We ran DFT (r2SCAN) on Mn2As (P4/nmm) and found that its volume per atom is 15.6 Å³/atom. When it is measured, the volume is 14.86 Å³/atom (diffraction).

We ran PET-OMat-S (machine-learned potential) on AlSiCN (P3m1, no. 156) and found that its volume per atom is 10.6 Å³/atom.